Calculated properties

SrMgHfTiO6 [F-43m], at 2 GPa by HSEsol → computed E$_{gap}$ 3.04 eV
Hf3Ti2N5 [R-3m], +1% uniaxial strain along [11-20] by MACE-MPA-0 (machine-learned potential) → E$_{strain}$ 1.123 meV atom⁻¹, uniaxial stress (tension positive) 3.305 GPa
L12 PdCu3 [Pm-3m] by PBEsol → atomic volume 12.2 Å3/atom [measured: volume 12.56 Å³/atom (diffraction)]
MnP-type FeP [Pnma, no. 62] by vdW-DF-cx (remark: doubtful) → D(E) averaged from about 0.2 eV below to about 0.2 eV above E$_{F}$ 0.262 states/eV per atom